Calculated properties

| Formula | Symmetry | System | Functional | Remark | Result | experiment |
|---|---|---|---|---|---|---|
| Cl₆Ge₂KRb | P2₁ | - | HSE06 | - | calculated band gap 4.5 eV | - |
| rubidium silver iridium chloride (Rb₂AgIrCl₆) | Fm3̄m | - | r2SCAN+rVV10 | - | magnetic moment per atom 0.0 Bohr magnetons per atom | - |
| sodium manganese oxide (Na₆MnO₄) | P6₃mc | - | r2SCAN | - | mean atomic volume 13 A^3/atom | - |
| sodium thioarsenate (Na₃AsS₄) | I4̄3m | - | r2SCAN | - | enthalpy of formation -0.9 eV atom⁻¹ | - |
| PbMgBr4 | C2/m | - | r2SCAN+rVV10 | - | mean atomic volume 31 A^3/atom | - |
| AgAsS₄Tl₂ | I4̄2m | - | r2SCAN+rVV10 | - | enthalpy of formation -0.3 eV atom⁻¹ | - |
| cesium aluminum telluride (CsAlTe₂) | I4/mcm | - | r2SCAN+rVV10 | - | magnetic moment per atom 0.0 Bohr magnetons per atom | - |
| NiO₅SbTl₂ | P1 | - | r2SCAN | - | enthalpy of formation -1.2 eV atom⁻¹ | - |
| strontium tin chloride (SrSn₂Cl₆) | P31m | - | optB86b-vdW | - | enthalpy of formation -1.7 eV atom⁻¹ | - |
| manganese(III) oxide (Mn₂O₃) | Iba2 | - | r2SCAN+rVV10 | - | calculated minimum vertical gap between the valence and conduction bands 1.21 eV | Mn2O3 (ζ, perovskite, P-1): band gap 0.45 eV (direct) |
| plutonium vanadium hydride (PuVH₉) | P6̄m2 | - | r2SCAN | - | calculated band gap 0.0 eV | - |
| manganese palladium oxide (Mn₃Pd₂O₈) | C2/m | - | PBE | - | magnetic moment per atom 0.0 Bohr magnetons per atom | - |
| lutetium bismuth uranium telluride (LuBi₂U₃Te₃) | P6₃/mcm | - | r2SCAN+rVV10 | - | largest local moment 2.88 μB; net magnetization 0.44 T; absolute DOS spin polarization at EF 74 %; energy of the lowest non-ferromagnetic order relative to the ferromagnetic state 5 meV per magnetic atom | - |
| LaYRu3Si3 | P4/nmm | - | r2SCAN | - | magnetic moment per atom 0.0 Bohr magnetons per atom | - |
| GeLi₂N₂ | P3̄m1 | - | PBEsol, harmonic | - | lowest Γ-point optical phonon frequency (PBEsol, negative if imaginary) 255 1/cm; highest Γ-point phonon frequency without LO-TO splitting (PBEsol) 651 1/cm; lowest cell-doubling zone-boundary phonon frequency from PBEsol (imaginary frequencies given as negative) 100 1/cm; most negative phonon frequency (PBEsol, 0 if no imaginary modes) 0 1/cm; ω_max (PBEsol phonons) 750 1/cm; mean vibrational frequency calculated with the PBEsol functional 433 1/cm | - |
| Mg4PdPt | I4/mcm | - | PBE | - | enthalpy of formation -0.6 eV atom⁻¹ | - |
| calcium metaborate (CaB₂O₄) | C2 | - | r2SCAN | - | mean atomic volume 9 A^3/atom | CaB2O4 (Pccn): volume 10.35 Å³/atom (diffraction) |
| AgFPbS | P4bm | - | r2SCAN+rVV10 | - | mean atomic volume 19 A^3/atom | - |
| lithium iron nitride (Li₅Fe₂N₄) | C2 | - | r2SCAN+rVV10 | - | mean atomic volume 9 A^3/atom | - |
| KLiMn2P2 | P4/nmm | transition: Néel | r2SCAN linear response | - | Curie-Weiss temperature from linear response -2602 K; magnon band width W_mag (linear-response method) 147 meV | - |
| tungsten molybdenum chloride (WMoCl₆) | Fm3̄m | - | r2SCAN+rVV10 | - | enthalpy of formation -0.8 eV atom⁻¹ | - |
| Ca-Rh-Pt compound Ca₄Rh₅Pt₃ | R3̄m | - | PBE | - | mean atomic volume 18 A^3/atom | - |
| lithium yttrium titanium oxide (LiYTiO₄) | Pbcm | - | r2SCAN | - | mean atomic volume 11 A^3/atom | - |
| nickel manganese oxide (NiMnO₃) | R3c | - | r2SCAN+U | - | calculated minimum vertical gap between the valence and conduction bands 1.26 eV | NiMnO3 (rhombohedral, R-3): band gap 2.2 eV (nanostructure, UV-visible absorption) |
| Tm-Ag-In compound Tm₄Ag₇In₅ | P4̄3m | - | PBE | 4f moments left out | magnetic moment per atom 0.0 Bohr magnetons per atom | - |
| BrFYb | P4/nmm | - | r2SCAN+D4 | - | magnetic moment per atom 0.0 Bohr magnetons per atom | - |
| barium copper uranium selenide (Ba₂Cu₂USe₅) | C2/m | - | r2SCAN+rVV10 | - | mean atomic volume 26 A^3/atom | - |
| ReO2 | P21/c | - | r2SCAN | - | enthalpy of formation -1.6 eV atom⁻¹ | ReO2 (orthorhombic, Pbcn): formation enthalpy -449 kJ/mol (298 K) |
| AsS₂Sr₃ | P6̄2m | - | HSEsol | - | calculated band gap 1.1 eV | - |
| Hf2GeO6 | C2/c | - | r2SCAN | - | calculated band gap 4.5 eV | - |
| As4OS5 | Cm | - | r2SCAN+D4 | - | mean atomic volume 25 A^3/atom | - |
| lithium scandium aluminum oxide (Li₂ScAlO₄) | I4̄m2 | - | r2SCAN | - | enthalpy of formation -3.0 eV atom⁻¹ | - |